crystal, space group, method, bulk elastic modulus [GPa], expt.
trigonal RbNa5As2, P3m1, r2SCAN+rVV10, 18, -
tetragonal PdCrTiO6, P4_2nm, r2SCAN+U, 234, -
monoclinic Y6GaSe5, C2/m, r2SCAN+rVV10, 78, -
hexagonal manganese monogermanide, P6/mmm, r²SCAN, 128, "MnGe (cubic B20, P213): bulk modulus = 106 GPa (powder, neutron diffraction under pressure)"
monoclinic Cd2ZnTe3, Cc, r²SCAN, 43, -
monoclinic Hg3Sb2As4, C2/c, r2SCAN+rVV10, 32, -
orthorhombic caesium tetrathiomolybdate, Pnma, r²SCAN, 14, -
cubic Sr6VO8, Fm-3m, r²SCAN, 98, -
monoclinic LuZr2N3, C2/m, r²SCAN, 239, -
Zr3PbC, Cmcm, r2SCAN+rVV10, 128, -
Y3CoO6, Cmc21, r2SCAN+rVV10, 147, -
RaSrNb4N8, P-31m, r²SCAN, 86, -